First-principles data

| Crystal | Symmetry | Functional | V/N [A^3/atom] | experiment |
|---|---|---|---|---|
| tetragonal strontium titanium trioxide | #140 | DFT (PBEsol) | 11.8 | volume = 11.84 Å³/atom (diffraction) |